DFT results

According to DFT-PBEsol, GaSbO4 (F-43m) has a VRH Poisson's ratio of 0.398, a polycrystalline longitudinal elastic wave velocity v_l of 6.357 km s⁻¹, an aggregate shear-wave velocity V_S of 2.612 km s⁻¹ and a Debye temperature from elastic wave velocities of 301.2 K.

According to DFT-PBEsol, ordered RbMg0.5Hg0.5F3 (Fm-3m) has a VRH Poisson's ratio of 0.332, a polycrystalline longitudinal elastic wave velocity v_l of 4.259 km s⁻¹, an aggregate shear-wave velocity V_S of 2.135 km s⁻¹ and a Debye temperature from elastic wave velocities of 284.6 K.

According to DFT-PBEsol, Zr4BN3 (Pm-3m) has a VRH Poisson's ratio of 0.232, a polycrystalline longitudinal elastic wave velocity v_l of 8.005 km s⁻¹, an aggregate shear-wave velocity V_S of 4.730 km s⁻¹ and a Debye temperature from elastic wave velocities of 675.2 K.

At the DFT-PBEsol level, Cs2SrCdCl6 (Fm-3m) shows a VRH Poisson's ratio of 0.321, a polycrystalline longitudinal elastic wave velocity v_l of 3.520 km s⁻¹, an aggregate shear-wave velocity V_S of 1.808 km s⁻¹ and a Debye temperature from elastic wave velocities of 190.8 K.

According to DFT (r2SCAN), Lu2PtPd (Fm-3m) has a VRH Poisson's ratio of 0.343, a polycrystalline longitudinal elastic wave velocity v_l of 3.629 km s⁻¹, an aggregate shear-wave velocity V_S of 1.776 km s⁻¹ and a Debye temperature from elastic wave velocities of 219.2 K.

According to DFT-PBEsol, Ti2WZn (Fm-3m) has a VRH Poisson's ratio of 0.357, a polycrystalline longitudinal elastic wave velocity v_l of 5.002 km s⁻¹, an aggregate shear-wave velocity V_S of 2.357 km s⁻¹ and a Debye temperature from elastic wave velocities of 318.9 K.

According to DFT (r2SCAN), B2 MgSc has a VRH Poisson's ratio of 0.240.

According to DFT-PBEsol, Ba2Mn4Pb3Ge (Amm2) (remark: not the ground state) has a VRH Poisson's ratio of 0.277, a polycrystalline longitudinal elastic wave velocity v_l of 3.131 km s⁻¹, an aggregate shear-wave velocity V_S of 1.740 km s⁻¹ and a Debye temperature from elastic wave velocities of 197.2 K.

According to DFT-PBEsol, TiW2Co (Imm2) has a VRH Poisson's ratio of 0.352, a polycrystalline longitudinal elastic wave velocity v_l of 4.891 km s⁻¹, an aggregate shear-wave velocity V_S of 2.337 km s⁻¹ and a Debye temperature from elastic wave velocities of 322.5 K.

At the DFT-PBEsol level, RuPdZnGa (Pmmm) shows a VRH Poisson's ratio of 0.312, a polycrystalline longitudinal elastic wave velocity v_l of 5.434 km s⁻¹, an aggregate shear-wave velocity V_S of 2.840 km s⁻¹ and a Debye temperature from elastic wave velocities of 397.1 K.

According to DFT-PBEsol, VWCuPt (Pmmm) has a VRH Poisson's ratio of 0.343, a polycrystalline longitudinal elastic wave velocity v_l of 5.000 km s⁻¹, an aggregate shear-wave velocity V_S of 2.445 km s⁻¹ and a Debye temperature from elastic wave velocities of 342.3 K.

At the DFT-PBEsol level, B3 MgO shows a VRH Poisson's ratio of 0.333, a polycrystalline longitudinal elastic wave velocity v_l of 8.090 km s⁻¹, an aggregate shear-wave velocity V_S of 4.050 km s⁻¹ and a Debye temperature from elastic wave velocities of 591.7 K. Experimentally, MgO (Fm-3m) has a Debye temperature of 940 K. Experimentally, MgO (cubic, Fm-3m) has a Poisson's ratio of 0.18. Experimentally, MgO (periclase, Fm-3m) has a longitudinal speed of sound of 9.692 km/s (298 K, isotropic average from single crystal, ultrasonic interferometry) and a transverse speed of sound of 6.01 km/s (298 K, isotropic average from elastic moduli).

At the DFT-PBEsol level, MnCoPtNi (Pmmm) shows a VRH Poisson's ratio of 0.270, a polycrystalline longitudinal elastic wave velocity v_l of 5.539 km s⁻¹, an aggregate shear-wave velocity V_S of 3.110 km s⁻¹ and a Debye temperature from elastic wave velocities of 451.7 K.

At the DFT-PBEsol level, Ag3AsSe4 (P-43m) shows a VRH Poisson's ratio of 0.415, a polycrystalline longitudinal elastic wave velocity v_l of 3.499 km s⁻¹, an aggregate shear-wave velocity V_S of 1.331 km s⁻¹ and a Debye temperature from elastic wave velocities of 153.2 K.

According to PET-OMAD-S (machine-learned potential), CaAg5 (F-43m) has a VRH Poisson's ratio of 0.339, a polycrystalline longitudinal elastic wave velocity v_l of 3.756 km s⁻¹, an aggregate shear-wave velocity V_S of 1.853 km s⁻¹ and a Debye temperature from elastic wave velocities of 231.4 K.

At the DFT-PBEsol level, CsLiSO4 (F-43m) shows a VRH Poisson's ratio of 0.296, a polycrystalline longitudinal elastic wave velocity v_l of 4.489 km s⁻¹, an aggregate shear-wave velocity V_S of 2.416 km s⁻¹ and a Debye temperature from elastic wave velocities of 312.8 K.

At the DFT-PBEsol level, TaNiGa (F-43m) shows a VRH Poisson's ratio of 0.274, a polycrystalline longitudinal elastic wave velocity v_l of 5.287 km s⁻¹, an aggregate shear-wave velocity V_S of 2.951 km s⁻¹ and a Debye temperature from elastic wave velocities of 394.4 K.

At the DFT (r2SCAN) level, BeO (Pm-3n) shows a VRH Poisson's ratio of 0.269, a polycrystalline longitudinal elastic wave velocity v_l of 11.09 km s⁻¹, an aggregate shear-wave velocity V_S of 6.235 km s⁻¹ and a Debye temperature from elastic wave velocities of 1017 K. Measurements on BeO (P63mc) find a Poisson's ratio of 0.201 (isotropic average of measured elastic constants), a longitudinal speed of sound of 12.15 km/s (298 K), a transverse speed of sound of 7.11 km/s (isotropic average) and a Debye temperature of 1173 K (approximate).

At the DFT-PBEsol level, MgPtPdGa (Pmmm) shows a VRH Poisson's ratio of 0.338, a polycrystalline longitudinal elastic wave velocity v_l of 4.525 km s⁻¹, an aggregate shear-wave velocity V_S of 2.241 km s⁻¹ and a Debye temperature from elastic wave velocities of 305.3 K.

According to SOGGA, BaRuIn3 (Pm-3m) has a VRH Poisson's ratio of 0.292, a polycrystalline longitudinal elastic wave velocity v_l of 4.025 km s⁻¹, an aggregate shear-wave velocity V_S of 2.183 km s⁻¹ and a Debye temperature from elastic wave velocities of 242.0 K.

According to DFT-PBEsol, ordered Ca0.5Ba0.5TiO3 (Amm2) (remark: doubtful: two programs disagree under PBEsol) has a VRH Poisson's ratio of 0.259 and a polycrystalline longitudinal elastic wave velocity v_l of 6.040 km s⁻¹.

According to DFT-PBEsol, CsAgMgTe2 (I-4m2) (remark: doubtful: two programs disagree under PBEsol) has a VRH Poisson's ratio of 0.269, an aggregate shear-wave velocity V_S of 1.529 km s⁻¹ and a Debye temperature from elastic wave velocities of 159.4 K.

At the HSEsol level, Sc6Al2CO (Fm-3m) shows a VRH Poisson's ratio of 0.181, a polycrystalline longitudinal elastic wave velocity v_l of 8.286 km s⁻¹, an aggregate shear-wave velocity V_S of 5.171 km s⁻¹ and a Debye temperature from elastic wave velocities of 659.8 K.

At the DFT-PBEsol level, A15 Nb3Pt (Pm-3n) shows a VRH Poisson's ratio of 0.325, a polycrystalline longitudinal elastic wave velocity v_l of 5.428 km s⁻¹, an aggregate shear-wave velocity V_S of 2.767 km s⁻¹ and a Debye temperature from elastic wave velocities of 359.9 K.